[vdW-DF-cx] Ga3AsP2 (space group Cmc2_1), (100) surface, 11.6 Å thick film: computed direct gap E_g,dir = 1.650 eV
[hybrid DFT (HSE06)] ordered Sn0.5Ge0.25Si0.25 (space group R3m), (11-20) surface, 8.6 Å film with H-terminated surfaces: computed direct gap E_g,dir = 1.794 eV
[DFT-PBE] scandium zinc indium oxide ScZnInO4 (space group R3m), (11-20) surface, 8.6 Å thick film: computed direct gap E_g,dir = 1.719 eV
[HSE06@PBE] ordered Cd0.5Hg0.5S (space group Pmn2_1): computed direct gap E_g,dir = 1.220 eV
[DFT-PBE] GeSi2 (space group P3m1), (11-20) surface, 7.9 Å film, hydrogen-capped: computed direct gap E_g,dir = 1.248 eV
[DFT-PBE] gallium antimonide (GaSb), (110) slab, roughly 13 Å in thickness, outermost Sb sites occupied by P: computed direct gap E_g,dir = 0.241 eV
[HSE06@PBE] β-Ga2O3 (space group C2/m), (100) surface, 11.8 Å film: computed direct gap E_g,dir = 4.183 eV [measured: bulk Ga2O3 (β, C2/m): smallest direct gap = 4.9 eV (ARPES)]
[DFT-PBE] delafossite CuInO2 (space group R-3m), (11-20) surface, 5.0 Å film: computed direct gap E_g,dir = 0.327 eV
[DFT-PBE] GaAlNAs (space group P3m1), (11-20) surface, 5.4 Å thick film: computed direct gap E_g,dir = 0.816 eV
[rev-vdW-DF2] MoSeTe (space group P6_3mc): computed direct gap E_g,dir = 1.239 eV
[HSEsol] AuTlI4 (space group P21/c): computed direct gap E_g,dir = 0.701 eV
[HSE06@PBE] rubidium lithium oxide RbLiO (space group P6_3/mmc): computed direct gap E_g,dir = 4.379 eV
[PBE0@PBE] MgCdSe2 (space group I-42d): computed direct gap E_g,dir = 3.147 eV
[hybrid DFT (HSE06)] SnSSe (space group P3m1), sheet, 4 layers: computed direct gap E_g,dir = 1.815 eV
[DFT (r2SCAN)] CdI2-type magnesium iodide, ultrathin sheet, number of layers: 2: computed direct gap E_g,dir = 4.655 eV
[HSEsol] Al4P2AsSb (space group R3m), (11-20) surface, 8.0 Å film: computed direct gap E_g,dir = 1.791 eV
[PBE0@PBE] lanthanum yttrium oxide (LaYO3) (space group P3m1), (11-20) surface, 3.8 Å thick film: computed direct gap E_g,dir = 5.305 eV
[HSE06@PBE] LaOF (space group F-43m), (110) surface, 4.1 Å film: computed direct gap E_g,dir = 5.730 eV
[DFT (r2SCAN)] zinc-blende gallium nitride, (110) surface, 6.4 Å thick film: computed direct gap E_g,dir = 2.017 eV [measured: bulk GaN (zincblende, F-43m): band gap = 3.23 eV (direct, modulated photoreflectance)]
[optB86b-vdW] ordered Sc0.8Al0.2N (space group C2/m): computed direct gap E_g,dir = 1.308 eV
[PBE+D3(BJ)] indium gallium aluminum phosphide InGaAlP3 (space group P3m1), (11-20) surface, 7.9 Å thick film: computed direct gap E_g,dir = 1.587 eV
[DFT (LDA)] magnesium tungstate (MgWO4) (space group I4_1/amd), (110) surface, 7.1 Å thick film: computed direct gap E_g,dir = 3.630 eV [measured: bulk MgWO4 (wolframite, monoclinic, P2/c): band gap = 4.06 eV]
[HSE06@PBE] PbSbO2Br (space group I4mm), (100) surface, 7.9 Å thick film: computed direct gap E_g,dir = 2.879 eV [measured: bulk PbSbO2Br (alloy, I4/mmm): band gap = 2.67 eV (UV/Vis diffuse reflectance)]
[HSE06@PBE] orthorhombic CsAgCl2, (001) surface, 5.8 Å thick film: computed direct gap E_g,dir = 4.347 eV